Calculated properties

Q: What does DFT (r2SCAN) give for Cr$_{2}$IrB$_{2}$ in Pnnm?
A: The formation energy is -0.35 eV/atom.

Q: What does DFT (r2SCAN) give for ε-TaN in P$\bar{6}$2m?
A: The volume is 11.4 Å³/atom.
In experiments on it, the volume is 11.34 Å³/atom (diffraction).

Task: estimate the DFT (PBE) result for Cs$_{2}$FeBr$_{6}$ in Fm$\bar{3}$m.
Answer: formation energy -1.04 eV/atom

Task: estimate the r2SCAN+D4 result for GaSe$_{3}$S$_{3}$Br$_{3}$ in P$\bar{1}$.
Answer: volume 30.5 Å³/atom